Simulation summary

Ba2VO4 (I4/mmm) by r²SCAN -> volume 15.2 Å³ per atom
HfZrGe2O8 (I-4m2), +1.6% biaxial strain in the (100) plane by HSE -> calculated smallest direct gap 6.062 eV
tetragonal Rh2LaSiAs (I4mm, no. 107) by r²SCAN -> density 8.279 g/cm³, mean distance to the nearest neighbour 2.567 Å, lattice constant a 4.153 Å, lattice constant c 10.41 Å, mean distance from the Rh site to its 4 nearest neighbours 2.461 Å
tetragonal ScAsSe (I4/mmm, no. 139) by HSE -> shear modulus (Hill average) 51.88 GPa, Young's modulus (Hill average) 130.9 GPa, elastic constant C11 167.6 GPa, elastic constant C12 85.89 GPa, elastic constant C13 39.71 GPa, elastic constant C33 162.8 GPa
Pb4GeSn3 (P-43m) by TM -> volume 36.2 Å³ per atom
Cs2Mg3Zr2S8 (P-1) by GGA-PBEsol (remark: doubtful) -> hole mass (harmonic mean over directions) 0.664 m_e
orthorhombic copper germanium telluride (Imm2, no. 44) by PET-OMAD-S (machine-learned potential) -> volume 26.4 Å³ per atom
monoclinic InGaRbCsO4 (P2/m, no. 10) by GGA-PBEsol -> formation energy -1.53 eV per atom
rhombohedral GaZnSrBa (R3m, no. 160) by r²SCAN -> calculated band gap 0.00 eV
PtCu4 (I4/m) by EAM (force field) -> volume 11.7 Å³ per atom
cubic Sn2Sc6O (Fm-3m, no. 225) by revTPSS -> density of states within about 0.2 eV of the Fermi level 1.264 states/eV per atom
rhombohedral zinc germanium nitride (R3m, no. 160) by SCAN0 -> calculated smallest direct gap 1.365 eV [measured: ZnGeN2 (Pna21): band gap 3.2 eV (powder, diffuse reflectance at room temperature)]
InGaS2 (Pmn21) by r²SCAN -> formation energy -0.71 eV per atom
tetragonal Lu2Ba3O7 (I4/mmm, no. 139), -1% biaxial strain in the (110) plane by MACE-MPA-0 (machine-learned potential) -> lowest optical phonon at the zone centre (negative if imaginary) 41.48 cm⁻¹
Mg6SeS5 (P-62m) by HLE16 -> mean electron effective mass 0.26 electron masses
orthorhombic Cd4BeSe3Te2 (Imm2, no. 44), at 3 GPa by HSE -> calculated smallest direct gap 1.496 eV
NiRh5 (P-6m2) by GGA-PBEsol (remark: without LO-TO splitting) -> highest zone-center phonon frequency 269 cm⁻¹
rhombohedral TlCs3F4 (R3m, no. 160), -2% biaxial strain in the (0001) plane by r²SCAN -> energy relative to the unstrained cell 2.196 meV/atom, mean in-plane stress, positive in tension -0.679 GPa
tetragonal GaCu8 (I4/mmm, no. 139), on the lattice of Pd8Ga by r²SCAN (remark: doubtful) -> density of states within about 0.2 eV of the Fermi level 0.357 states/eV per atom
AlB2-type yttrium diboride by r²SCAN -> formation energy -0.64 eV per atom
triclinic AlAgCl3Br (P1, no. 1) by r²SCAN -> density 2.989 g/cm³, mean distance to the nearest neighbour 2.254 Å, lattice constant a 5.839 Å, lattice constant b 5.852 Å, lattice constant c 6.529 Å, mean distance from the Al site to its 4 nearest neighbours 2.193 Å
rhombohedral discandium carbide (R-3m, no. 166), on the lattice of Y2C by HSEsol -> calculated band gap 0.00 eV
tetragonal AuTa (P4/nmm, no. 129) by optB88-vdW (remark: doubtful: it includes the strain energy of another functional's geometry) -> formation energy -0.12 eV per atom
Sr4SeTe3 (Cmmm) by HSE -> volume 35.8 Å³ per atom